Simulation summary

Compound & Symmetry & Functional & Atomic volume [Å³/atom] & experiment \\
\hline
CsKSeO$_3$ & P-3m1 & r2SCAN & 21.1 & - \\
RbHSeO$_4$ & P2$_1$2$_1$2$_1$ & r2SCAN & 16.0 & RbHSeO4 (P1): volume = 16.14 Å³/atom (diffraction) \\
HfAgZn$_2$ & Cmcm & r2SCAN & 16.7 & - \\
In$_2$Ga$_8$Al & P4/mmm & r2SCAN & 20.3 & - \\
Ba$_4$P$_2$Se & I4$_1$/amd & r²SCAN+rVV10 & 38.6 & - \\
Ge$_{13}$Sb$_{13}$Te$_{32}$ & P1 & r²SCAN+rVV10 & 31.1 & - \\
Pb$_2$CuNpO$_8$ & C2/m & r2SCAN & 13.7 & - \\
V$_5$Si$_4$ & P4$_1$2$_1$2 & r2SCAN & 13.2 & - \\
BaNp$_4$O$_{12}$ & C2/m & r²SCAN+U & 17.8 & - \\
Ba$_2$ZnSnS$_5$ & Cmc2$_1$ & r²SCAN+rVV10 & 25.2 & - \\
C$_{14}$H$_{18}$N$_2$O$_5$Zn & C2/c & r²SCAN+rVV10 & 7.9 & - \\
MnCoZn & I4mm & r2SCAN & 12.5 & - \\